[HSE06@PBE] chalcopyrite MgGeP2, (110)-oriented surface, film 6.2 angstroms in thickness: theoretical band gap = 1.26 eV; vs measured: bulk MgGeP2 (sphalerite, F-43m): band gap = 2.0 eV
[PBE+rVV10L] SnTiS2Se2 in Pm, two-dimensional (2D) nanosheet, N = 2 layers: theoretical band gap = 0.00 eV
[DFT-LDA] ordered Hf0.5Zr0.5SiO4 in I-4m2: theoretical band gap = 4.84 eV
[GGA-PBE] MoSeTe in P63mc: theoretical band gap = 0.66 eV
[HSE06 hybrid DFT] GaS, two-dimensional (2D) nanosheet: theoretical band gap = 3.28 eV
[PBE0@PBE] ordered Sr0.5Ca0.5F2 in P4/mmm: theoretical band gap = 9.95 eV
[r²SCAN+rVV10] FeAsS in P21/c, (010)-oriented surface, film 11.2 angstroms in thickness (remark: doubtful): theoretical band gap = 0.20 eV; vs measured: bulk FeAsS (P21/c): band gap = 0.78 eV
[HSE06 hybrid DFT] Al2AsSb in R3m, (11-20) surface, 6.3 Å film: theoretical band gap = 0.67 eV
[HSE06@PBE] zincblende ZnTe: theoretical band gap = 2.47 eV; vs measured: band gap = 2.28 eV (zincblende, 300 K)
[r2SCAN meta-GGA] Ge2SbAlSe5 in P3m1: theoretical band gap = 0.34 eV
[GGA-PBE] L12 Pt3Mn in Pm-3m, (111) surface, 6.8 Å film: theoretical band gap = 0.00 eV
[HSE06 hybrid DFT] ordered NaMgSb0.5As0.5 in Pmma, (110)-oriented surface, film 4.5 angstroms in thickness: theoretical band gap = 1.58 eV
[HSE06@PBE] ordered MgS0.5Se0.5 in P4/mmm, (110)-oriented surface, film 13.3 angstroms in thickness: theoretical band gap = 3.24 eV
[r2SCAN meta-GGA] Pd2CoTi3Ge3 in Amm2, (110)-oriented surface, film 5.3 angstroms in thickness: theoretical band gap = 0.00 eV
[DFT-LDA] TaPbPCl in P3m1, sheet, 3 layers: theoretical band gap = 0.00 eV
[optB88-vdW] ordered InSb0.75As0.25 in P-43m: theoretical band gap = 0.00 eV
[PBE0@PBE] PbCd4S5 in C2/m, (010) surface, 3.9 Å film: theoretical band gap = 3.47 eV
[GGA-PBEsol] Ta2NbC3 in P-62m, (10-11) surface, 10.0 Å film: theoretical band gap = 0.00 eV
[PBEsol+D3(BJ)] HgGeNAs in P3m1, (11-20)-oriented surface, film 3.9 angstroms in thickness: theoretical band gap = 1.61 eV
[HSE03] BiSb3S2Te4 in Cm, (010) surface, 6.3 Å film (remark: doubtful: the cells may differ in a second way, such as a distortion that only some of them made, so their differences needn't come from the stated change): theoretical band gap = 0.18 eV
[GGA-PBE] Pt6GeSi5 in Pm: theoretical band gap = 0.00 eV
[HSE06 hybrid DFT] InScYN3, slab model of the (010) surface, thickness t ≈ 7 Å (ordered-cell indices), Ga substitution at the outermost Y sites: theoretical band gap = 1.29 eV
[GGA-PBEsol] ordered Ga0.75Al0.25As0.75Sb0.25 in Cm, (010)-oriented surface, film 10.2 angstroms in thickness: theoretical band gap = 0.57 eV
[rev-vdW-DF2] α-SnO in P4/nmm, two-dimensional (2D) nanosheet, N = 4 layers: theoretical band gap = 0.50 eV; vs measured: SnO (P4/nmm): optical gap = 4.2 eV (nanostructure, 1 layer, electron energy-loss onset)
[HSE03] ThOSe in P4/nmm: theoretical band gap = 1.43 eV; vs measured: band gap = 1.65 eV (single crystal, single-crystal optical absorption)
[HSE06 hybrid DFT] ordered GeSe0.5S1.5 in P1: theoretical band gap = 3.00 eV
[GGA-PBE] Pd2GdP2 in I4/mmm, (100)-oriented surface, film 4.1 angstroms in thickness: theoretical band gap = 0.00 eV
[GGA-PBEsol] ordered LiTa0.5Nb0.5S3 in R3: theoretical band gap = 0.93 eV
[GGA-PBEsol] Ga2B3N2P3 in Cm: theoretical band gap = 0.00 eV
[GGA-PBE] CsI3 in Pnma, (001) surface, 10.1 Å film: theoretical band gap = 1.92 eV; vs measured: bulk CsI3 (Pnma): band gap = 1.79 eV (single crystal)
[HSE06@PBE] PbGe3SSe2Te, two-dimensional (2D) nanosheet: theoretical band gap = 1.53 eV
[DFT-LDA] ordered ZnS0.5Se0.5 in P3m1, (11-20)-oriented surface, film 7.8 angstroms in thickness: theoretical band gap = 2.30 eV